{"formula": "TaRhFe", "sg": "P63/mmc", "xc": "PBEsol", "lowest zone-centre optic mode frequency (negative when imaginary) [cm-1]": 99.46}
{"formula": "MnTiF6", "sg": "R-3", "xc": "r²SCAN", "remark": "without LO-TO splitting", "top zone-centre optical mode [cm-1]": 611}
{"formula": "AlZn3Ca", "sg": "I4mm, tetragonal", "case": "fixed SrZn3Al cell", "xc": "r²SCAN", "out-of-plane (c-axis) ρλ product [10⁻¹⁶ Ω m²]": 10.95}
{"formula": "Al3PAs2", "sg": "P63mc, hexagonal", "xc": "PET-MAD-S 1.6 (machine-learned potential)", "remark": "without LO-TO splitting", "top zone-centre optical mode [cm-1]": 453}
{"formula": "NiNb5", "sg": "Cmmm, orthorhombic", "case": "+1% biaxial strain parallel to (001)", "xc": "HSE06", "cell volume per atom [Å³ per atom]": 16.8, "observed": "unstrained NiNb5 (Fd-3m): volume = 16.44 Å³/atom (diffraction)"}
{"formula": "NiCuAl", "sg": "Cmcm", "case": "-2.4% biaxial strain in the (010) plane", "xc": "PET-OMat-S (machine-learned potential)", "lowest zone-centre optic mode frequency (negative when imaginary) [cm-1]": 74.76}
{"formula": "VRbBr6", "sg": "C2/m, monoclinic", "case": "fixed CsVBr6 cell", "xc": "r²SCAN", "calculated direct band gap [eV]": 0.485}
{"formula": "InAuBa", "sg": "P-6m2, hexagonal", "xc": "PBEsol", "Debye temperature ΘD from the average sound velocity [K]": 140.1}
{"formula": "Ga2InZnSr", "sg": "Imm2, orthorhombic", "xc": "HSE06", "lowest zone-centre optic mode frequency (negative when imaginary) [cm-1]": 71.01}
{"formula": "Al2Ni3AgHf2", "sg": "P-4m2, tetragonal", "xc": "HISS+SOC", "calculated E_gap [eV]": 0.00}
{"formula": "NaGaH4", "sg": "F-43m", "xc": "HISS", "compression modulus [GPa]": 13}
{"formula": "Si5C", "sg": "Cm, monoclinic", "xc": "HSE06", "calculated E_gap [eV]": 0.00}
{"formula": "Ba2LuPO6", "sg": "Fm-3m", "xc": "r²SCAN", "remark": "without LO-TO splitting", "top zone-centre optical mode [cm-1]": 755}
{"formula": "Zr2Au3", "sg": "P4/nmm", "xc": "PBEsol", "enthalpy of formation [eV per atom]": -0.62}
{"formula": "TiHf2Te6", "sg": "P-3m1, trigonal", "xc": "optB88-vdW", "DOS within ~0.2 eV of EF [states/eV per atom]": 0.387}
{"formula": "Hg2Zn3BeS5Se", "sg": "Cm, monoclinic", "xc": "r²SCAN", "remark": "without LO-TO splitting", "top zone-centre optical mode [cm-1]": 498}